First-principles data

formula & symmetry & case & method & remark & result & experimental value \\
\hline
orthorhombic Ta₂NbSi₆ & C222 & - & DFT-PBE & - & volume per atom 14.7 Å3/atom & - \\
tetragonal NaAgSc₂Te₄ & P4/mmm & - & DFT (r2SCAN) & - & D(E) averaged from about 0.2 eV below to about 0.2 eV above EF 0.234 states/eV per atom & - \\
monoclinic Sn₂Ge₃Si₇ & Cm & uniaxial [001] strain of +3% & DFT-PBEsol & - & volume per atom 23.0 Å3/atom & - \\
monoclinic In₂Ga₂PAs₃ & Pm & - & hybrid DFT (HSE06) & - & calculated min. direct gap 1.030 eV & - \\
Zn2SeTe & R3m & - & SevenNet-l3i5 (machine-learned potential) & - & volume per atom 26.6 Å3/atom & - \\
cubic ordered Hf₀.₇₅Ti₀.₂₅N & Pm3̄m & - & optB88-vdW & - & D(E) averaged from about 0.2 eV below to about 0.2 eV above EF 0.375 states/eV per atom & - \\
hexagonal GdCuSn & P6₃mc & uniaxial [11̄00] strain of +2% & revTPSS & doubtful & D(E) averaged from about 0.2 eV below to about 0.2 eV above EF 0.194 states/eV per atom; near-EF spin polarization 24.74 % & - \\
hexagonal ZrCuPb & P6₃/mmc & - & DFT (r2SCAN) & - & calculated band-gap energy 0.00 eV & - \\
rhombohedral Ni₃Cu₃Sn₂ & R3m & 20 GPa & DFT-PBE & - & D(E) averaged from about 0.2 eV below to about 0.2 eV above EF 0.407 states/eV per atom & - \\
α-quartz GeO₂ & - & - & DFT-PBEsol & - & volume per atom 13.6 Å3/atom & volume = 13.54 Å³/atom (298 K, diffraction) \\
monoclinic NiAg₁₁Sn₃Sb & Pm & (100) biaxial strain, ε = -3% & DFT (r2SCAN) & - & D(E) averaged from about 0.4 eV below to about 0.4 eV above EF 0.311 states/eV per atom; strain energy 10.05 meV per atom; avg. in-plane stress (+ = tension) -2.745 GPa & - \\
tetragonal MoSiC₂ & P4̄m2 & - & DFT-PBE & - & D(E) averaged from about 0.2 eV below to about 0.2 eV above EF 0.696 states/eV per atom; mean carrier speed at the Fermi energy 3.792 10⁵ m/s & - \\